compound	space group	case	experiment	method	remark	result
FeCoB₂	P2₁/m, no. 11	Mn substitutional on Fe, 25% Mn doping	-	PBEsol	-	electronic density of states near the Fermi level (within about 0.4 eV) 0.686 states/eV per atom; near-E_F spin polarization -47.00 %; total magnetic moment per cell 4.929 μB; maximum site-projected spin moment 1.500 μB
Bi₃SbTe₆	Cm, no. 8	2D sheet, 1-layer-thick film	-	PBE+D3(BJ)	-	enthalpy of formation -0.11 eV/atom
Ag₂CuIn	I4̄m2, no. 119	-	-	PBE+D3	-	electronic density of states near the Fermi level (within about 0.2 eV) 0.292 states/eV per atom; Fermi-surface average of v_F 12.26 10⁵ m/s
AlB₅P₅N	P31m, no. 157	-	-	PBE	-	mass per unit volume 2.920 g/cm³; mean nearest-neighbor separation 1.840 Å; unit-cell edge length a 5.542 Å; length of lattice vector c 5.343 Å; mean nearest-neighbor distance d_NN(Al) 1.902 Å; mean nearest-neighbor distance d_NN(B) 1.757 Å
C40 NbSi2	P6422	(0001) surface, 8.8 Å film	-	PET-OMAD-S (machine-learned potential)	-	surface energy σ 2.13 J/m2
InAlO₃	R3c, no. 161	(112̄0) slab, film 10.2 angstroms in thickness	-	LDA	-	mean nearest-neighbor separation 1.900 Å; distance between the top and bottom atomic planes of the slab 9.453 Å; smallest interatomic separation 1.800 Å
α-stannous oxide	-	Ga substitutional on Sn, doped at 1 in 16, biaxially strained by -0.75% in the (001) plane	-	PBE+D3(BJ)	-	electronic density of states near the Fermi level (within about 0.4 eV) 0.095 states/eV per atom
Ge₄H	-	2D sheet	-	HSE06	-	theoretical lowest direct bandgap 0.796 eV
Ge₂Ga₂Te₅	P3̄m1, no. 164	-	-	HSE06	-	theoretical energy band gap 0.00 eV
ScCuTe2	P3m1	(11-20) surface, 8.5 Å film	-	PBE	-	ionisation energy 4.94 eV
NaAuPb	Fmmm, no. 69	(110) slab, film 7.3 angstroms in thickness	-	PBEsol	-	surface energy σ 0.55 J/m2
Tl₂VCS	P6̄m2, no. 187	-	-	PW91	doubtful: it includes the strain energy of another functional's geometry	enthalpy of formation 0.29 eV/atom
Te₁₁Se	P1, no. 1	neutral Se-on-Te antisite (site 1 of 6), 36 atoms/cell	-	PBE+D4	-	theoretical maximum gap around the Fermi energy 0.491 eV; theoretical E_LUMO − E_HOMO 0.491 eV
CoFe₃	P4/mmm, no. 123	(110) slab, film 5.9 angstroms in thickness	-	MEAM (force field)	-	surface energy σ 2.34 J/m2
Sb₂Ge₃O₉	P6₃/m, no. 176	2D sheet, 1-layer-thick film	-	r2SCAN+rVV10	-	theoretical lowest direct bandgap 4.698 eV
silver indium telluride	R3m, no. 160	-	AgInTe2 (I-42d): volume = 33.02 Å³/atom (diffraction)	PBEsol	-	volume per atom 26.4 Å^3/atom